Calculated properties

Calculations on CsLu7S11 (space group Cmce) with DFT (PBEsol) yield a V/N of 24.3 Å^3/atom. In the lab, CsLu7S11 (Cmce) shows a volume of 25.13 Å³/atom (293 K, diffraction).
With optB88-vdW, we obtain for BiTaO4 (space group Pnna) a V/N of 14.1 Å^3/atom. As measured, it has a volume of 13.72 Å³/atom (diffraction).
Calculations on Li2EuGeS4 (space group I-42m) with revPBE+D3 (remark: in its own antiferromagnetic order) yield a magnetization M of 0.00 Bohr magnetons per atom.
Calculations on cervantite (antimony dioxide) with r²SCAN+D3 yield a computed band gap of 2.68 eV. In experiments on it, the band gap is 3.26 eV (powder, UV-vis absorption at room temperature).
With HSEsol, we obtain for rock-salt europium sulphide a lattice constant a of 5.892 angstrom. Experiment gives it a = 5.957 Å (NaCl type (B1)).
With r²SCAN+rVV10, we obtain for TlGaTe2 (space group I4/mcm) a lattice constant a of 8.465 angstrom and a c-axis lattice parameter of 6.837 angstrom. When it is measured, a = 8.43, c = 6.858 Å (TlSe type, 298 K, X-ray powder diffraction).
Calculations on antifluorite rubidium(I) oxide (space group Fm-3m) with hybrid DFT (HSE06) yield a V/N of 25.9 Å^3/atom. Experimentally, it has a volume of 25.52 Å³/atom (diffraction).
With r²SCAN+rVV10, we obtain for rock-salt NaCl (space group Fm-3m) a lattice constant a of 5.567 angstrom. In the lab, it shows a = 5.64 Å.
Calculations on barium sulphate (space group Pnma) with r²SCAN+D4 yield a G_iso of 21.7 GPa, a Young's modulus (isotropic average) of 58.3 GPa, an orientation-averaged Poisson's ratio of 0.341, a second-order elastic constant C11 of 101 GPa, a second-order elastic constant C12 of 55.1 GPa and a second-order elastic constant C13 of 35.6 GPa. Measurements on it find a shear modulus of 22.3 GPa (barite, isotropic polycrystalline average), a Young's modulus of 57.8 GPa (barite, polycrystal, natural massive barite) and a Poisson's ratio of 0.33 (barite, isotropic polycrystal average).
With HSEsol, we obtain for chalcopyrite cadmium tin diphosphide (space group I-42d) a static dielectric constant κ of 12.3. In experiments on it, the static permittivity is 11.8 (chalcopyrite, 300 K, unpolarized, infrared).
With r²SCAN+rVV10, we obtain for Be4Si2O7(OH)2 (space group Cmc21) a ΔEf of -2.71 eV/atom.
Calculations on tin hexaselenohypodiphosphate (space group P21/c) with DFT (r2SCAN) yield a computed band gap of 1.55 eV. Measurements on it find a band gap of 1.73 eV (single crystal).
With r²SCAN with independent particles and HSE06's gap, where absorption reaches 1 per μm, we obtain for α-cuprous azide (at the r2SCAN geometry) a computed optical gap of 2.41 eV. Experiment gives it a band gap of 4.17 eV.
With optB88-vdW, we obtain for europous fluoride (space group Fm-3m) a bulk modulus of 74 GPa. Measurements on it find a bulk modulus of 64.4 GPa (fluorite, 300 K, adiabatic, ultrasonic pulse).
With DFT (r2SCAN), we obtain for tetragonal barium dioxide (space group I4/mmm) an ion-clamped dielectric constant of 3.35.
With DFT (PBEsol), we obtain for DyGG (space group Ia-3d) a static dielectric constant κ of 13.3. In experiments on it, the static permittivity is 12.36 (two-terminal capacitance at 1 MHz).